Simulation summary

DFT (PBEsol) predicts that hexagonal CsSnSb in No. 186 has a lowest Γ-point phonon frequency excluding acoustic modes (imaginary reported as negative) of 32.26 cm-1.
r2SCAN+rVV10 predicts that hexagonal Mn2Ga2S5 in No. 194 (remark: not the ground state) has a net spin moment of 1.11 μ_B/atom.
WC gives rock salt NiO (+1.6% biaxial strain parallel to (001), zero out-of-plane strain) (remark: not the ground state) a mean density of states in a window of roughly ±0.2 eV centred on EF of 0.669 states/eV per atom, a mean Fermi velocity ⟨vF⟩ of 2.918 10⁵ m/s, a degree of spin polarisation around EF of -2.42 % and a largest atomic spin magnetic moment of 1.347 μB. In experiments on unstrained NiO (rhombohedrally distorted rocksalt, antiferromagnetic, Fm-3m), the ordered moment is 1.9 μB (for Ni, 7.7 K, neutron powder diffraction).
WC gives Np in P4/nmm a mean density of states in a window of roughly ±0.2 eV centred on EF of 2.124 states/eV per atom.
mBEEF predicts that TiFeNiZn in F-43m has a mean density of states in a window of roughly ±0.2 eV centred on EF of 0.226 states/eV per atom and a mean Fermi velocity ⟨vF⟩ of 2.373 10⁵ m/s.
rSCAN predicts that ScAl6GaN8 in P3m1 has a calculated min. direct gap of 3.409 eV.
SG4 gives CoSn8 in P-62m (remark: doubtful) a mean density of states in a window of roughly ±0.2 eV centred on EF of 0.507 states/eV per atom.
EAM (force field) gives orthorhombic Ti2Co3Al in No. 65 (remark: without LO-TO splitting) a maximum zone-center phonon frequency (no LO-TO splitting) of 308 cm-1.
DFT (PBEsol) gives MnNi5Ga4 in P4/mmm a calculated band-gap energy of 0.00 eV.
r2SCAN+rVV10 predicts that monoclinic La4PbAsTe2 in No. 10 has a mean density of states in a window of roughly ±0.2 eV centred on EF of 0.336 states/eV per atom.
optB88-vdW gives Nb (biaxial ε∥ = +1.6%, (110) plane) a mean atomic volume of 18.3 Å³/atom. As measured, unstrained Nb (Im-3m) has a volume of 18.56 Å³/atom (diffraction).
DFT (PBEsol) gives AlNbO4 in P21212 (+1% biaxial strain in the (100) plane, other dimensions held) a ⟨dNN⟩ of 1.928 Å, a minimum first-shell coordination distance d_min of Al of 1.889 Å and a longest Al bond length in the first coordination shell of 2.006 Å.
BEEF-vdW gives Au6Si in P4/mmm a lowest Γ-point phonon frequency excluding acoustic modes (imaginary reported as negative) of 45.08 cm-1.
PBEsol+DMFT predicts that orthorhombic PdO2F in No. 20 has a largest screened d-shell local moment in the paramagnetic phase of 0.711 μB and a largest instantaneous d-shell magnetic moment of 1.277 μB.
optPBE-vdW predicts that Mg2FeH6 in Fm-3m has a strong-absorption edge at α = 10 × 10⁴ cm⁻¹ of 3.239 eV, a reflectance R at λ = 589 nm of 18.19 %, an index of refraction at 589 nm of 2.487, an imaginary part of the refractive index at 589 nm of 0.001, an index of refraction at 193 nm of 2.494 and an imaginary part of the refractive index at 193 nm of 1.530.
DFT (PBEsol) gives PrMgPO in R-3m a mean density of states in a window of roughly ±0.2 eV centred on EF of 1.698 states/eV per atom, a degree of spin polarisation around EF of 100 % and a largest atomic spin magnetic moment of 1.867 μB.